Computed values

Task: estimate the DFT-LDA result for GeO4Ti in Cmmm, no. 65 (remark: doubtful: it includes the strain energy of another functional's geometry).
Answer: enthalpy of formation -2.74 eV/atom

Q: What does GGA-PBEsol give for O_{P} in NaCl-type indium phosphide (1 in 16)?
A: The a-axis lattice constant is 5.439 Å, the doped-site bond distance d_avg, averaged over the 6 nearest neighbours is 2.715 Å and the relative variation of the volume per atom is -0.931 %.

Q: What does GGA-PBEsol give for Pt_{Pd}⁰ in L10 PdPt (32-atom cell) (remark: doubtful)?
A: The electronic DOS in a window of about ±0.4 eV centered on the Fermi energy is 1.519 states/eV per atom.

Q: What does SevenNet-0 (machine-learned potential) give for Al2BeNi3 in P-3m1, no. 164?
A: The cell volume per atom is 11.1 Å³/atom.

Task: estimate the GGA-PBE result for a neutral Hf vacancy (7-fold site) in CdHfO3 in Cm (30-atom cell, from the pure elements) (remark: doubtful).
Answer: formation energy 12.61 eV

Task: estimate the r²SCAN result for Pb_{Ge} (next to 6 Ni and 2 Si) in Ge4Ni7PdSi4 in Pm, no. 6 (25% Pb).
Answer: a-axis lattice constant 5.453 Å, b-axis length 6.764 Å, c 5.919 Å, doped-site bond distance d_avg, averaged over the 8 nearest neighbours 2.684 Å and relative variation of the volume per atom 5.095 %

Q: What does GGA-PBE give for the (111) surface of L12 Fe3Ga in Pm-3m (4.2 Å film) (remark: doubtful)?
A: The near-EF spin polarization is -73.30 %.

In experiments on InS (Pnnm), the volume is 23.29 Å³/atom (diffraction).
Task: estimate the PET-MAD-S 1.6+D3(BJ) (machine-learned potential) result for indium monosulfide in P63/mmc, no. 194.
Answer: cell volume per atom 26.3 Å³/atom